1. In3ScO6 (R3), on the lattice of In3GaO6: GGA-PBE (remark: without LO-TO splitting) highest-frequency Γ mode without LO–TO splitting 623 cm-1
2. SrHg (Pm-3m, no. 221): r²SCAN (remark: without LO-TO splitting) highest-frequency Γ mode without LO–TO splitting 87 cm-1
3. Cd3Se2Te (P3m1, no. 156), (0001) plane strained biaxially by +3%: GGA-PBEsol (remark: without LO-TO splitting) highest-frequency Γ mode without LO–TO splitting 183 cm-1
4. SiSn (P63mc, no. 186), -1% strain applied along the [1-100] axis: GGA-PBE (remark: without LO-TO splitting) highest-frequency Γ mode without LO–TO splitting 340 cm-1
5. VSi4C4Sn (Imm2, no. 44): MACE-MPA-0 (machine-learned potential) (remark: without LO-TO splitting) highest-frequency Γ mode without LO–TO splitting 743 cm-1
6. D019 Ti3Ga: r²SCAN (remark: without LO-TO splitting) highest-frequency Γ mode without LO–TO splitting 297 cm-1
7. K2PbCuBr6 (Fm-3m, no. 225): PET-OMat-S (machine-learned potential) (remark: without LO-TO splitting) highest-frequency Γ mode without LO–TO splitting 165 cm-1
8. Ba2YNbO6 (Fm-3m): GGA-PBEsol (remark: without LO-TO splitting) highest-frequency Γ mode without LO–TO splitting 805 cm-1; vs measured: highest zone-centre phonon 806 cm⁻¹ (powder, Raman)
9. indium metal (In) (I41/amd, no. 141): GGA-PBEsol (remark: without LO-TO splitting) highest-frequency Γ mode without LO–TO splitting 121 cm-1
10. In2Al4NAs5 (P3m1, no. 156): GFN1-xTB (tight binding) (remark: without LO-TO splitting) highest-frequency Γ mode without LO–TO splitting 575 cm-1
11. 1T-stannic selenide (P-3m1, no. 164), +3% strain along [1-100], no Poisson relaxation: revPBE+D3(BJ) (remark: without LO-TO splitting) highest-frequency Γ mode without LO–TO splitting 234 cm-1
12. 1T-titanium(IV) selenide (P-3m1, no. 164): LDA (remark: without LO-TO splitting) highest-frequency Γ mode without LO–TO splitting 316 cm-1
13. ZrSiTe (P4/nmm), -3% uniaxial strain along [110]: PBE+D3(BJ) (remark: without LO-TO splitting) highest-frequency Γ mode without LO–TO splitting 343 cm-1
14. K2PtC2 (P-3m1, no. 164), +1.8% [11-20]/[1-100] shear strain: GGA-PBE (remark: without LO-TO splitting) highest-frequency Γ mode without LO–TO splitting 1782 cm-1; vs measured: unstrained K2PtC2 (P-3m1): highest zone-centre phonon 1840 cm⁻¹ (powder, Raman)
15. Al2BN3, freestanding sheet, both in-plane lattice constants changed by -1%: GGA-PBE (remark: without LO-TO splitting) highest-frequency Γ mode without LO–TO splitting 1181 cm-1
16. Ga7PAs6 (R3, no. 146): GFN1-xTB (tight binding) (remark: without LO-TO splitting) highest-frequency Γ mode without LO–TO splitting 303 cm-1